DFT results

With HISS, we obtain for Al3Rh2Ti in P4/mmm (-0.75% equibiaxial strain in (001)) a computed bandgap energy of 0.00 eV. With DD-r2SCANH, we obtain for IrCuK2H6 in P-3m1 a computed bandgap energy of 4.52 eV. Calculations on In2Ru4Lu3Y3 in I4/mmm with r2SCAN+SOC yield a computed bandgap energy of 0.00 eV. With WC, we obtain for tetragonal scheelite lutetium niobate a computed bandgap energy of 3.52 eV. Calculations on Ba2SrIn2As2P2 in Cm with PBE0 yield a computed bandgap energy of 1.65 eV. Calculations on GaNbF6 in P312 with r2SCAN meta-GGA (remark: doubtful: it relaxed to a cell whose proportions differ from the given one's by over 8%) yield a computed bandgap energy of 3.49 eV. With SCAN+rVV10, we obtain for chalcopyrite InGaP2 in I-42d a computed bandgap energy of 1.55 eV. As measured, InGaP2 (phase not stated) has a band gap of 1.8 eV. With r2SCANh, we obtain for W2Y2O9 in P-1 a computed bandgap energy of 4.22 eV. Calculations on MoPtO4 in I41md with TASK yield a computed bandgap energy of 0.00 eV. With TPSSh, we obtain for HgCaF4 in P4/mmm a computed bandgap energy of 3.73 eV. With HSE06 hybrid DFT, we obtain for ZrAu4S4 in I-42m a computed bandgap energy of 0.73 eV. Calculations on Zn2La2Ba in Cmmm (in the BaCa2Zn2 lattice) with HSE06 hybrid DFT yield a computed bandgap energy of 0.00 eV. Calculations on Bi2GaScS6 in Pm with AM05 yield a computed bandgap energy of 0.76 eV. With evGW0@r2SCAN, we obtain for gallium(III) sulfide (Ga2S3) in Imm2 (-0.5% equibiaxial strain in (001)) a computed bandgap energy of 3.23 eV. Measurements on unstrained Ga2S3 (monoclinic, Cc) find a band gap of 3.05 eV (single crystal, 300 K, thermoreflectance). Calculations on hafnium oxide (HfO2) in Pmn21 (sheared by +1.12% between the [100] and [010] axes) with TM yield a computed bandgap energy of 3.75 eV. When unstrained HfO2 (phase not stated) is measured, the band gap is 5.8 eV. Calculations on Cd3Te2Se in Cmc21 with WC yield a computed bandgap energy of 0.50 eV.